We ran rev-vdW-DF2 on hexagonal Sc3In (P63/mmc) and found that its spin magnetic moment μ_S on the scandium atom is 0.32 μ_B. In experiments on it, the ordered moment is 0.066 μB (for Sc, magnetisation).

When Sc2Al (P63/mmc) is calculated with revTPSS, the spin magnetic moment μ_S on the scandium atom is 0.00 μ_B.

When Sc2Co (I4/mcm, #140) is calculated with r²SCANh, the spin magnetic moment μ_S on the scandium atom is 0.00 μ_B and the spin magnetic moment μ_S on the cobalt atom is 1.46 μ_B.

When hexagonal Laves phase ScFe2 (P63/mmc, #194) is calculated with r2SCAN, the spin magnetic moment μ_S on the scandium atom is 0.73 μ_B and the spin magnetic moment μ_S on the iron atom is 2.49 μ_B.